{"formula": "tetragonal Ge1 Zr2", "sg": "P4/nmm", "xc": "HSE06", "volume [Å³/atom]": 20.0}
{"formula": "monoclinic Bi1 S1 Sb3 Te5", "sg": "Pm", "xc": "rev-vdW-DF2", "volume [Å³/atom]": 32.9}
{"formula": "orthorhombic Ag1 C1 N1 S1", "sg": "Pnnm", "case": "-0.75% (001) biaxial strain", "xc": "r²SCAN", "volume [Å³/atom]": 20.2, "expt.": "unstrained Ag1 C1 N1 S1 (Pnnm): volume 20.16 Å³/atom (diffraction)"}
{"formula": "tetragonal ordered Hf0.5Zr0.5RuSn", "sg": "P-4m2", "xc": "PET-OMAD-S (machine-learned potential)", "volume [Å³/atom]": 20.6}
{"formula": "SrHfAs2O8", "sg": "P-3m1", "xc": "r²SCAN+D3(BJ)", "volume [Å³/atom]": 14.9}
{"formula": "orthorhombic Al1 As4 B1 In2", "sg": "Amm2", "case": "under 3 GPa", "xc": "r²SCAN+D3(BJ)", "volume [Å³/atom]": 21.8}
{"formula": "tetragonal Rh1 Sn2", "sg": "I4/mcm", "case": "+2% (001) biaxial strain", "xc": "MACE-MPA-0 (machine-learned potential)", "volume [Å³/atom]": 20.7, "expt.": "unstrained Rh1 Sn2 (I4/mcm): volume 19.25 Å³/atom (diffraction)"}
{"formula": "orthorhombic ordered Sn0.4Ge0.6Se0.2Te0.8", "sg": "Imm2", "xc": "HISS", "volume [Å³/atom]": 29.0}
{"formula": "tetragonal Cs1 Na1 Se1", "sg": "P4/nmm", "xc": "r²SCAN", "volume [Å³/atom]": 33.7, "expt.": "volume 33.56 Å³/atom (diffraction)"}
{"formula": "cubic Hf1 Mg4 O8 Si1", "sg": "F-43m", "xc": "r²SCAN", "volume [Å³/atom]": 10.5}
{"formula": "In4SSe", "sg": "C2/m", "case": "+2% biaxial strain in the (001) plane", "xc": "HSE06", "volume [Å³/atom]": 27.4}
{"formula": "β-PbO2", "sg": "P42/mnm", "xc": "r²SCAN", "volume [Å³/atom]": 14.2, "expt.": "volume 13.88 Å³/atom (diffraction)"}
{"formula": "InAl3P2Sb2", "sg": "C2", "xc": "revPBE0", "volume [Å³/atom]": 26.0}
{"formula": "tetragonal Al2 Cu1 Pt2 Ru1", "sg": "P-4m2", "xc": "r²SCAN+SOC", "volume [Å³/atom]": 16.6}
{"formula": "hexagonal C1 N1 Nb1 Ta1", "sg": "P-6m2", "xc": "WC", "volume [Å³/atom]": 11.0}
{"formula": "Ba3STe2", "sg": "P-3m1", "xc": "optB88-vdW", "volume [Å³/atom]": 39.8}
{"formula": "rhombohedral Au1 Ni5 Sn6", "sg": "R-3", "case": "under 4 GPa", "xc": "r²SCAN", "volume [Å³/atom]": 17.3}
{"formula": "tetragonal Ba1 Mg1 O2", "sg": "P4/nmm", "xc": "vdW-DF3-opt2", "volume [Å³/atom]": 15.2}
{"formula": "tetragonal Cl6 Ge1 K2", "sg": "I4/m", "xc": "r²SCAN", "volume [Å³/atom]": 26.1}
{"formula": "MgZrIrIn", "sg": "F-43m", "xc": "LDA", "volume [Å³/atom]": 17.1}
{"formula": "cubic K1 Na1 Rb1 Sb1", "sg": "F-43m", "xc": "r²SCAN", "volume [Å³/atom]": 38.6}
{"formula": "B3 MgSe", "xc": "PBEsol", "volume [Å³/atom]": 26.2}
{"formula": "MgHg4SeTe4", "sg": "Imm2", "case": "at 4 GPa", "xc": "r²SCAN+rVV10", "volume [Å³/atom]": 30.6}
{"formula": "trigonal Al6 P5 Sb1", "sg": "P3m1", "xc": "GFN1-xTB (tight binding)", "volume [Å³/atom]": 22.0}
{"formula": "orthorhombic As1 Ca1 Mg1 Sb1 Sr1", "sg": "Cmc21", "xc": "PET-OMat-S (machine-learned potential)", "volume [Å³/atom]": 29.9}
{"formula": "tetragonal Cd1 O2 Rb2", "sg": "I4/mmm", "xc": "HSE06", "volume [Å³/atom]": 25.1}
{"formula": "tetragonal Co1 Fe1 Sc1 Zr1", "sg": "P4mm", "xc": "HSE06", "volume [Å³/atom]": 15.4}
{"formula": "MgRhZnGa", "sg": "F-43m", "xc": "optB88-vdW", "volume [Å³/atom]": 15.0}
{"formula": "trigonal Cu2 La1 Se4 Y1", "sg": "P-3m1", "xc": "BLYP", "volume [Å³/atom]": 33.4}
{"formula": "tetragonal In1 Mg1 Pd1 Ti1", "sg": "P4mm", "xc": "HSE06", "volume [Å³/atom]": 18.2}
{"formula": "rhombohedral Al3 Ga2 In2 P7", "sg": "R3m", "xc": "r²SCAN", "volume [Å³/atom]": 21.9}
{"formula": "TaNbAu8", "sg": "Cmmm", "xc": "SOGGA", "volume [Å³/atom]": 16.8}